With DFT-r2SCAN, we obtain for Re5RuB2 in Cm a V/N of 12.2 Å3/atom. Measurements on ThBi2 (P4/nmm) find a volume of 31.27 Å³/atom (diffraction). With DFT-r2SCAN, we obtain for ThBi2 in P4/nmm a V/N of 32.2 Å3/atom. With DFT-r2SCAN, we obtain for Mg3Cd in I4/mmm a V/N of 21.6 Å3/atom. Experiment gives LuBi2O4Br (P4/mmm) a volume of 16.82 Å³/atom (diffraction). With r2SCAN+rVV10, we obtain for LuBi2O4Br in #123 a V/N of 16.8 Å3/atom. As measured, Ba2YCu3O7 (Pmmm) has a volume of 13.28 Å³/atom (diffraction). Calculations on Y-123 (yttrium barium copper oxide) with DFT-r2SCAN yield a V/N of 13.2 Å3/atom. With DFT-r2SCAN, we obtain for Mg4In4Sn in #139 a V/N of 23.3 Å3/atom. Calculations on TbRu2CP in #63 with DFT-r2SCAN yield a V/N of 14.6 Å3/atom. With DFT-r2SCAN, we obtain for ScRuB4 in #65 a V/N of 9.4 Å3/atom. Calculations on arsenous acid (H3AsO3) in #161 with r2SCAN+rVV10 yield a V/N of 10.6 Å3/atom. With HSE06+D3, we obtain for K2LiScH6 in #225 a V/N of 12.9 Å3/atom. With r2SCAN+rVV10, we obtain for Sr2GaNbO6 in R-3m a V/N of 12.3 Å3/atom. Measurements on MgAuGa (P-62m) find a volume of 17.62 Å³/atom (296 K, diffraction). With DFT-r2SCAN, we obtain for MgAuGa in #62 a V/N of 18.0 Å3/atom.